DFT results

Compound, Space group, System, expt., Theory, Remark, Calculated band gap [eV]
ordered Ge0.25Si0.75, P-4m2, -, -, hybrid DFT (HSE06), -, 0.96
CdSb-type ZnAs, -, "ε = -2.4% along [010], all other strain components zero", unstrained ZnAs (Pbca): band gap = 0.9 eV (diffuse reflectance), HSE12s, -, 0.97
WMo2, Fd-3m, -, -, hybrid DFT (HSE06), -, 0.00
CuSe, Pmmn, -, -, LAK, -, 0.00
TiPt2S3Se3, Cm, ε_biax = -2.25% in the (001) plane, -, PBEsol+DMFT, -, 0.40
Cs3RbH4Po4, Imm2, -, -, TASK, -, 0.00
Na2TaBiO6, R3, -, -, DD-r²SCANH, -, 3.30
Sc3GaO6, P-3m1, on the lattice of Sc3InO6, -, DFT-LDA, -, 2.07
PdNiO2, R-3m, ε_biax = -1% in the (0001) plane, -, hybrid DFT (HSE06), -, 0.00
Ag4CuAu3Sb4, I-42m, -, -, DFT (PBEsol), -, 0.00
1T-HfS2, P-3m1, -, band gap = 2.0 eV (indirect), HSE06+D3(BJ), -, 1.86
Cs4TlBr5, I4, "(001) biaxial strain, ε∥ = +1%, ε⊥ = 0", -, DD-r²SCANH+SOC, -, 6.10
LaPdAl4Ge2, R-3m, -, -, DFT-LDA, -, 0.00
CaAlF6, Fm-3m, +0.75% uniaxial strain along [111], -, hybrid DFT (HSE06), -, 0.00
WTeSe4, P2/m, -, -, hybrid DFT (HSE06), -, 0.00
TeBr3, Cm, at 1 GPa, -, DFT-LDA, -, 1.96
RuPdGa2, P4/mmm, -, -, DFT (PBEsol), -, 0.00
BaLaAgS2Se, Cmcm, -, -, TM, -, 1.73
InAl7As5Bi3, R3m, with the lattice vectors of InAl7As5Sb3, -, OFR2, doubtful: the gap is so narrow that the bands may be crossed or inverted, 0.11
Nd2W2O9, P-1, -, -, r²SCANh, -, 3.68
AgAl7, C2/m, with the lattice vectors of CuAl7, -, HISS+SOC, -, 0.00
ordered Cd0.5Mg0.5Se, P4/mmm, with the lattice vectors of CdMgS2, -, hybrid DFT (HSE06), doubtful, 0.76
ordered ZnSiPSb0.5As0.5, P1, -, -, AM05, -, 0.81
CdGaAsSe, R3m, -, -, PBEsol0, -, 1.59